DFT results

With r2SCAN, we obtain for YB$_{4}$ [#127] an average volume per atom of 10.1 Å3/atom. Experiment gives it a volume of 10.16 Å³/atom (diffraction).
Calculations on WSiO$_{4}$ [#9] with r2SCAN+U yield a largest atom-resolved magnetic moment of 0.95 μB, a saturation magnetization of 0.00 T and a magnetic energy difference ΔE = E$_{other}$ − E$_{FM}$ (lowest-energy other order) of -10 meV per magnetic atom.
With r2SCAN, we obtain for a (2 1 0) slab of TiZr$_{3}$Sr$_{8}$Ge$_{4}$O$_{24}$ [#221] a surface energy of 1.48 J/m^2.
With r2SCAN, we obtain for a (0 0 1) slab of BeMgSiO$_{4}$ [#62] a surface energy of 0.91 J/m^2.
Calculations on Cr$_{5}$B$_{3}$ [#140] with r2SCAN yield an electrical resistivity of a square nanowire 8 nm wide at 300 K (r2SCAN, with any SOC correction) of 29.8 micro-ohm cm, a Drude momentum relaxation time of electrons at 300 K in r2SCAN, with any spin-orbit coupling correction included of 8.8 fs, a phonon contribution to the resistivity at 77 K from Ziman's formula with the r2SCAN functional and any spin-orbit coupling (SOC) correction of 1.56 micro-ohm cm, a plasma frequency (r2SCAN, with any SOC correction) of 4.57 eV, a temperature coefficient of the phonon-limited resistivity at 300 K (r2SCAN, with any spin-orbit correction) of 0.435 % per K and an electrical resistivity anisotropy ratio (max/min) of 1.25.
Calculations on PtPd$_{4}$Li$_{5}$ [#83] with the Boltzmann equation for a metal (r2SCAN, scaled by Ziman's formula, with PBEsol's spin-orbit correction) yield a ρ$_{ph}$(77 K) from Ziman's resistivity formula of 0.98 micro-ohm cm.
With DD-RSH-CAM with spin-orbit coupling, we obtain for MoWSe$_{4}$ [#187] a theoretical bandgap difference (lowest direct − fundamental, DD-RSH-CAM) of 0.18 eV.
Calculations on Ta$_{3}$ZrS$_{8}$ [#51] with vdW-DF-cx yield a formation enthalpy of -1.19 eV/atom.
Calculations on Si$_{7}$S$_{4}$ [#121] (temperature: 300) with Boltzmann equation in r2SCAN yield a Tr(κ$_{L}$)/3 (r2SCAN, T = 300 K) of 6 W/(m K), a lowest directional κ$_{L}$ at 300 K (r2SCAN, phonon BTE) of 5.46 W/(m K), a max/min LTC anisotropy at 300 K (DFT-r2SCAN + BTE) of 1.28, a mean relative phonon linewidth at 300 K (BTE, r2SCAN) of 1.23 % and an off-diagonal share of the lattice thermal conductivity at 300 K from r2SCAN Boltzmann transport of 2.37 %.
With r2SCAN, quasi-harmonic to first order, we obtain for BeSiP2 [I-42d] a r²SCAN linear thermal expansion coefficient α$_{c}$ at 300 K of 4.0 ×10⁻⁶ K⁻¹.
With r2SCAN, we obtain for CaLaO(O2)F [Cm] a net magnetization of 0.00 Bohr magnetons per atom.
Calculations on Be$_{2}$AsP [#19] with r2SCAN yield a net magnetization of 0.00 Bohr magnetons per atom.